Calculated properties

hexagonal InSc₃ (P6₃/mmc, no. 194) was studied in revTPSS, where its enthalpy of formation equals -0.34 eV/atom.

Within revTPSS, monoclinic B₄C (Cm, no. 8) is found to have an enthalpy of formation of -0.11 eV/atom. Experiment gives B4C (R-3m) a formation enthalpy of -71.1 kJ/mol (298.15 K).

C15 ZrMo2 (Fd-3m) was studied in rVV10, where its enthalpy of formation equals -0.12 eV/atom. Experimentally, it has a formation enthalpy of -17.4 kJ/mol (powder, high-temperature direct synthesis calorimetry).

monoclinic KClO₃ was studied in HSEsol, where its enthalpy of formation equals -0.78 eV/atom. Experiment gives it a formation enthalpy of -397.7 kJ/mol (298.15 K, National Bureau of Standards evaluation of thermochemical measurements).

Within r²SCAN+D4, orthorhombic V₄Ag₁₁KO₁₆ (Pbca, no. 61) is found to have an enthalpy of formation of -1.38 eV/atom.

cubic perovskite MnKF₃ was studied in DFT-LDA, where its enthalpy of formation equals -2.60 eV/atom.

Within HSE06, corrected for spin-orbit coupling, monoclinic Pb₃BiP₃O₁₂ (Cc, no. 9) is found to have an enthalpy of formation of -1.88 eV/atom.

Within revPBE, zircon (ZrSiO₄) is found to have an enthalpy of formation of -2.94 eV/atom. Experimentally, ZrSiO4 (I41/amd) has a formation enthalpy of -2023.8 kJ/mol (zircon, 298 K).

Sb5O7I (P21/c) was studied in r²SCAN, corrected for spin-orbit coupling, where its enthalpy of formation equals -1.29 eV/atom.

Ag8SnSe6 (Pmn21) was studied in r²SCAN, corrected for spin-orbit coupling (remark: it relaxed far from the starting structure), where its enthalpy of formation equals -0.21 eV/atom. Experimentally, it has a formation enthalpy of -320.4 kJ/mol, or -0.2214 eV/atom (EMF with Ag4RbI5 solid electrolyte).

Within AM05, Heusler GaTiNi₂ (Fm3̄m, no. 225) is found to have an enthalpy of formation of -0.59 eV/atom. In the lab, it shows a formation enthalpy of -170 kJ/mol, or -0.4405 eV/atom (298 K, direct reaction calorimetry).

Within vdW-DF2, orthorhombic Ir₂S₃ (Pbcn, no. 60) is found to have an enthalpy of formation of -0.38 eV/atom. Measurements on it find a formation enthalpy of -56 kcal/mol (298 K).